Simulation summary

PET-OMat-S (machine-learned potential) gives Co$_3$Si$_2$ [P$\bar{6}$m2] a cell volume per atom of 11.9 Å^3/atom. GFN1-xTB (tight binding) predicts that tungsten sulfide selenide (WSeS) [P$\bar{6}$m2] (4 + 4 superlattice) has a cell volume per atom of 17.9 Å^3/atom. SevenNet-l3i5 (machine-learned potential) gives C$_4$TaTiV$_2$ [P2/c] (2 + 2 superlattice) a cell volume per atom of 9.9 Å^3/atom. GFN1-xTB (tight binding) gives tungsten disulphide (WS$_2$) [P6$_3$/mmc] a cell volume per atom of 17.1 Å^3/atom. In the lab, it shows a volume of 17.68 Å³/atom (diffraction). DFT (PBEsol) gives AlGaN$_3$Sc [I4mm] a cell volume per atom of 9.8 Å^3/atom. PET-OMat-S (machine-learned potential) predicts that LaYNi2C4 [Pmm2] (2 + 2 superlattice) has a cell volume per atom of 13.1 Å^3/atom. DFT (PBE) gives SnGeC2 [P63mc] a cell volume per atom of 14.3 Å^3/atom. PET-OMat-S (machine-learned potential) gives L10 NiPd [P4/mmm] (1 + 1 superlattice) a cell volume per atom of 13.2 Å^3/atom. DFT (PBE) predicts that Ag$_5$CuInSn [Pmm2] (1 + 1 superlattice) has a cell volume per atom of 18.5 Å^3/atom. PET-OMAD-S (machine-learned potential) gives lanthanum digermanide (LaGe$_2$) [P6/mmm] a cell volume per atom of 23.4 Å^3/atom. DFT (PBEsol) predicts that Al$_4$Co$_2$IrNi [P4/mmm] (1 + 1 superlattice) has a cell volume per atom of 12.0 Å^3/atom. PET-OMAD-S (machine-learned potential) gives AsGaInP [P$\bar{4}$m2] (4 + 4 superlattice) a cell volume per atom of 24.0 Å^3/atom. DFT (PBE) gives CoCu$_2$Ni [P3m1] a cell volume per atom of 11.4 Å^3/atom. DFT (PBE) gives Cr$_2$N$_2$NbRu [P4mm] a cell volume per atom of 11.0 Å^3/atom. PET-OMat-S (machine-learned potential) predicts that AgPb [P4/mmm] (1 + 1 superlattice) (remark: doubtful) has a cell volume per atom of 24.5 Å^3/atom. MACE-MPA-0 (machine-learned potential) gives CuO$_2$Sr$_2$Te [P4/mmm] a cell volume per atom of 19.9 Å^3/atom. DFT (r2SCAN) gives Bi$_2$LiNaTe$_4$ [Pmma] (2 + 2 superlattice) (remark: doubtful: differences from other cells or methods may come from unequal k-meshes, smearings or other settings) a cell volume per atom of 31.5 Å^3/atom. PET-OMat-S (machine-learned potential) gives CsSnClIBr [P4/mmm] (1 + 1 superlattice) a cell volume per atom of 42.3 Å^3/atom. MACE-MPA-0 (machine-learned potential) predicts that N$_2$TiZr [P4/mmm] (1 + 1 superlattice) has a cell volume per atom of 11.1 Å^3/atom. PET-MAD-S 1.6 (machine-learned potential) gives Ba2Cd2BiAsF2 [P21/m] (2 + 2 superlattice) a cell volume per atom of 25.1 Å^3/atom. DFT (r2SCAN) gives AlLaO$_6$Y$_2$ [R3] a cell volume per atom of 13.5 Å^3/atom. PET-OMat-S (machine-learned potential) gives B$_4$Fe$_2$NiPt [Pm] (1 + 1 superlattice) a cell volume per atom of 8.7 Å^3/atom. PBE+D3(BJ) gives CdSeTeZn [Pmm2] (3 + 3 superlattice) a cell volume per atom of 28.6 Å^3/atom. DFT (PBE) predicts that CsCl-type LiMg has a cell volume per atom of 20.1 Å^3/atom.